First-principles data

GGA-PBEsol predicts that ordered W0.5Mo0.5N in P-3m1 (under biaxial strain of +1.2% in the (0001) plane) has a lattice constant a of 2.861 Å, a lattice parameter c of 5.653 Å, a calculated density of 12.75 g cm⁻³, a mean nearest-neighbor separation of 2.172 Å, a d_min(W–first shell) of 2.170 Å and a largest W–ligand distance in the first coordination shell of 2.170 Å. PET-OMAD-S (machine-learned potential) predicts that rocksalt lutetium monosulfide has a volume of 18.8 Å3/atom. In the lab, LuS (Fm-3m) shows a volume of 19.21 Å³/atom (diffraction). GGA-PBEsol gives Mg2CdZn2O5 in R3m (-1.5% axial strain in the [0001] direction) a harmonic mean of the directional hole effective masses of 0.697 mₑ, an energy difference ΔE with respect to the unstrained lattice of 1.601 meV/atom and a uniaxial stress (tension positive) of -2.535 GPa. HSE06@PBE gives Al2PAs in R3m a calculated E_g (direct) of 2.900 eV. r2SCAN meta-GGA gives Ag2Cr3BiO8 in R-3m a maximum local spin moment of 2.750 μB. rev-vdW-DF2 predicts that beta-Pb3P2O8 in R-3m (+3% biaxial strain parallel to (11-20), zero out-of-plane strain) (remark: doubtful) has a harmonic mean of the directional hole effective masses of 1.686 mₑ. GGA-PBEsol predicts that NbSi2C2Sn in Imm2 (at 3 GPa) has a calculated energy band gap of 0.00 eV. GGA-PBE predicts that ordered In0.5Ga0.5Sb in Cm has an E_form of 0.01 eV per atom. MACE-MPA-0 (machine-learned potential) predicts that Zn3SSe2 in I-4m2 (-3% axial strain in the [001] direction) has a lowest q = 0 optical phonon frequency ν_opt (minus sign if imaginary) of 65.45 cm⁻¹. GGA-PBEsol predicts that pyrophanite (manganese(II) titanate) in R-3 (-4.5% biaxial strain parallel to (0001), zero out-of-plane strain) has a mean nearest-neighbor separation of 1.881 Å, a d_min(Ti–first shell) of 1.859 Å and a largest Ti–ligand distance in the first coordination shell of 2.033 Å. GGA-PBE predicts that a sheet of WSeTe (+6% uniaxial strain along a shortest lattice vector, other dimensions held) has an energy difference ΔE with respect to the unstrained lattice of 26.89 meV/atom and a uniaxial stress (tension positive) of 4.246 N/m. PET-OMat-S (machine-learned potential) gives Sc2Ni2SnTe in R3m a volume of 19.2 Å3/atom. r2SCAN meta-GGA predicts that CaScMnO4 in P2_12_12_1 has a magnetic moment of 0.00 Bohr magnetons per atom. GGA-PBEsol predicts that CaH12O6Br2 in P321 (-1% axial strain in the [0001] direction) has a volume of 10.3 Å3/atom. When unstrained CaH12O6Br2 (P321) is measured, the volume is 11.04 Å³/atom (diffraction). rev-vdW-DF2 gives tungsten dioxide (WO2) in P6_3/mmc a lowest q = 0 optical phonon frequency ν_opt (minus sign if imaginary) of 20.40 cm⁻¹. GGA-PBE gives ZrTaSiGe in Pmm2 a largest Si–ligand distance in the first coordination shell of 3.280 Å. PBE+U gives colquiriite-type LiCaCrF6 a maximum local spin moment of 2.910 μB. LAK gives ordered Hf0.25Zr0.75Se2 in Amm2 a harmonic mean of the directional hole effective masses of 0.347 mₑ. BLYP predicts that NaSn2As2 in R-3m (under biaxial strain of -0.5% in the (0001) plane) has a calculated energy band gap of 0.00 eV. As measured, unstrained NaSn2As2 (R-3m) has a band gap of 0 eV (a metal, no gap). GGA-PBEsol predicts that Sr2FeO3Cl in P4/nmm (uniaxially strained by +3% along [110], zero transverse strain) has a maximum local spin moment of 3.518 μB, an energy difference ΔE with respect to the unstrained lattice of 7.069 meV/atom and a uniaxial stress (tension positive) of 5.141 GPa. In experiments on Sr2FeO3Cl (P4/nmm), the ordered moment is 3.93 μB (for Fe, at 4 K, by neutron diffraction, on a powder). GGA-PBEsol gives GeHf3O8 in P312 a volume of 26.7 Å3/atom. GGA-PBE gives IrCo in R-3m (-0.8% axial strain in the [11-20] direction) (remark: not the ground state) an electronic density of states near the Fermi level (within about 0.2 eV) of 1.423 states/eV per atom, a Fermi-surface average of v_F of 3.826 10⁵ m/s, a spin polarisation of the electronic states near the Fermi level of -11.43 %, a maximum local spin moment of 1.512 μB, an energy difference ΔE with respect to the unstrained lattice of 1.171 meV/atom and a uniaxial stress (tension positive) of -3.562 GPa. MACE-MPA-0+D3(BJ) (machine-learned potential) gives beta-silicon nitride a volume of 10.4 Å3/atom. When it is measured, the volume is 10.39 Å³/atom (150 K, diffraction). PBE+D3(BJ) gives YTe3 in Cmcm (+4.5% shear strain between [010] and [001]) an electronic density of states near the Fermi level (within about 0.2 eV) of 0.241 states/eV per atom, an energy difference ΔE with respect to the unstrained lattice of 3.485 meV/atom and a σ_shear of 0.843 GPa. GGA-PBE predicts that Mn6RuPdN2 in P4/mmm (+1.5% biaxial strain in the (001) plane) (remark: doubtful) has an electronic density of states near the Fermi level (within about 0.2 eV) of 0.781 states/eV per atom, a spin polarisation of the electronic states near the Fermi level of 14.51 %, a maximum local spin moment of 2.866 μB, an energy difference ΔE with respect to the unstrained lattice of 5.005 meV/atom and a mean biaxial stress (tension positive) of 4.229 GPa. SevenNet-0 (machine-learned potential) predicts that Pb2HfTiO6 in P4mm has a VRH shear modulus G of 42.98 GPa, an E_VRH of 112.8 GPa and a ΔE relative to Imm2 of -11.26 meV/atom. PET-OMAD-S+D3(BJ) (machine-learned potential) gives Sb3InS3Se3 in R3m a VRH shear modulus G of 21.46 GPa, an E_VRH of 55.92 GPa, a C11 of 82.89 GPa, a C12 of 35.94 GPa, a C13 of 34.03 GPa and a C33 of 58.57 GPa. PBE+D3 gives BC2N in Pmm2 (+4.5% axial strain in the [010] direction) (remark: without LO-TO splitting) a highest phonon wavenumber at q = 0 (without LO–TO splitting) of 1234 cm⁻¹. GGA-PBE gives ordered NiS0.5Te0.5 in P-6m2 an E_form of -0.15 eV per atom. GGA-PBEsol predicts that rhombohedral barium titanium oxide in R3m (remark: without LO-TO splitting) has a highest phonon wavenumber at q = 0 (without LO–TO splitting) of 517 cm⁻¹. When it is measured, the highest zone-centre phonon is 522 cm⁻¹ (single crystal, Raman scattering). DFT-LDA gives a 2D sheet of ZrSSe (remark: doubtful) an IP of 5.76 eV. GW (G0W0@PBE) predicts that ordered MgS0.5Se0.5 in P3m1 has a calculated energy band gap of 4.33 eV.